First-principles data

According to MS2, tetragonal CrPt2In (P4/mmm, #123) has a total magnetic moment per atom of 0.00 μ_B/atom.
According to OFR2, orthorhombic CdMnOS (Pmmn, #59) (spins parallel) has a total magnetic moment per atom of 1.11 μ_B/atom.
At the r2SCAN meta-GGA level, orthorhombic Fe5Ge2 (Ibam, #72) (-2% biaxial strain in the (001) plane) (remark: doubtful: it relaxed to a cell whose proportions differ from the given one's by over 8%) shows a total magnetic moment per atom of 1.82 μ_B/atom.
At the MS-B86bl level, tetragonal ErLi2Au3 (P4/mmm, #123) (on the lattice of LaLi2Au3) (remark: doubtful: the cell isn't fully relaxed) shows a total magnetic moment per atom of 0.42 μ_B/atom.
At the r2SCAN-L level, rhombohedral MnIn2SnO6 (R3, #146) (+3% biaxial strain in the (10-10) plane) shows a total magnetic moment per atom of 0.50 μ_B/atom.
According to GAM, HfMnCoPt (Pmmm) (on the lattice of VMnCoPt) has a total magnetic moment per atom of 0.93 μ_B/atom.
According to OFR2, CoPd3 (R-3m) has a total magnetic moment per atom of 0.72 μ_B/atom. In experiments on CoPd3 (alloy, Fm-3m), the saturation moment per atom is 0.85 μB (magnetic induction).
At the DFT-LDA level, MnCo2Sn (Fm-3m) (+1.5% biaxial strain in the (111) plane) shows a total magnetic moment per atom of 1.25 μ_B/atom. Experiment gives unstrained MnCo2Sn (Fm-3m) a saturation moment per atom of 1.27 μB.
At the HSEsol level, tetragonal Cs2CrClBr5 (I4mm, #107) (spins alternating (001) planes) shows a total magnetic moment per atom of 0.00 μ_B/atom.
At the DFT (PBEsol) level, cubic LaNi4Ag (F-43m, #216) (on the lattice of LaPt4Ag) shows a total magnetic moment per atom of 0.22 μ_B/atom.
According to BEEF-vdW, Ru3Co5 (Pmm2) has a total magnetic moment per atom of 0.67 μ_B/atom.
At the r2SCAN meta-GGA level, orthorhombic FeCoB2 (Pmc21, #26) shows a total magnetic moment per atom of 0.28 μ_B/atom.